Calculated properties

| crystal | space group | case | theory | remark | result | experimental value |
|---|---|---|---|---|---|---|
| Sr2PbO4 (strontium orthoplumbate) | I4/mmm | lattice fixed to that of Sr2GeO4 | RS-DDH+SOC | - | computed band gap 3.77 eV | unstrained Sr2PbO4 (orthorhombic Pbam): band gap = 1.75 eV (powder, 300 K, UV-Vis diffuse reflectance) |
| SbScSeSTe | Cm | - | r2SCAN+D3(BJ) | - | density 4.996 g/cm³; mean distance to the nearest neighbour 2.667 Å; lattice constant a 19.37 Å; lattice constant b 3.915 Å; lattice constant c 7.135 Å; β of the conventional cell 95.04 ° | - |
| LiSnAs | R-3m | biaxially strained by -3% in the (10-10) plane, cell otherwise fixed | r2SCAN meta-GGA | - | mean distance to the nearest neighbour 2.627 Å; shortest distance from Li to its first shell of neighbours 2.564 Å; longest distance from Li to its first shell of neighbours 2.927 Å | - |
| AuAlS2 | I4/mcm | - | SG4 | - | lowest optical phonon at the zone centre (negative if imaginary) -222.0 cm⁻¹ | - |
| Mg4ZnS5 | I-4m2 | - | r2SCAN meta-GGA | without LO-TO splitting | highest zone-center phonon frequency 424 cm-1 | - |
| YAsTe | P4/nmm | - | HSE06 hybrid DFT | - | formation energy -1.33 eV/atom | - |
| NbSiAs | P4/nmm | - | PET-MAD-S 1.6 (machine-learned potential) | - | formation energy -0.64 eV/atom | - |
| RbAsTe2 | R3m | - | evGW@r2SCAN | - | computed smallest direct gap 1.889 eV | - |